Computed values

orthorhombic CaY3ZnInSe8 in Pmn21 was studied in r²SCAN+rVV10, where its volumetric mass density equals 4.72 g/cm^3, its E_hull (compound itself excluded from the hull) equals 26 meV/atom and its cohesive energy Ec equals 4.66 eV/atom.
Within r2SCAN meta-GGA, tetragonal CrFe2Pt4 in P4/mmm is found to have an incompressibility of 219 GPa.
Within r2SCAN meta-GGA, K2Cu2HfTe4 in C2/m is found to have a magnetization M of 0.00 Bohr magnetons per atom.
Within an estimate of Ce³⁺'s light (PBEsol ΔSCF and a learned potential's force constants, scaled to measurement), KGd(CO3)2 in C2/c (remark: in a strongly distorted host) is found to have an estimated Ce³⁺ 5d→4f emission energy of 3.48 eV.
The (10-14) surface of YBiW2N6 in R3 was studied in r2SCAN meta-GGA (remark: may be polar), where its surface formation energy equals 1.65 J/m^2.
Within r2SCAN meta-GGA, a monoclinic MnFeCo(12-2) slab in P21/m is found to have a surface formation energy of 2.16 J/m^2.
tetragonal K3TlNbO3F3 in I4mm was studied in r²SCAN+rVV10, where its volumetric mass density equals 4.56 g/cm^3, its E_hull (compound itself excluded from the hull) equals 29 meV/atom and its cohesive energy Ec equals 4.78 eV/atom.
Within GGA-PBEsol, Nd2NiSn in Cmcm is found to have a cell volume per atom of 23.9 A^3/atom.
Within r²SCAN+U+rVV10, a triclinic CuSiO3(001) slab in P-1 is found to have a surface formation energy of 0.87 J/m^2.
Within r2SCAN meta-GGA, trigonal La4Pt6O19 in P-3m1 is found to have a shear modulus G of 62 GPa and an elastic modulus (E) of 160 GPa.
Within HSE06 hybrid DFT, rhombohedral Ca4PdO6 in R-3c is found to have a theoretical band-gap energy of 3.59 eV.
Within HSE06 hybrid DFT, MgZnTeSe in R3m is found to have a theoretical minimum vertical gap between the valence and conduction bands of 2.10 eV, a theoretical band gap with SOC of 1.79 eV, a volumetric mass density of 4.43 g/cm^3 and an E_hull (compound itself excluded from the hull) of 12 meV/atom.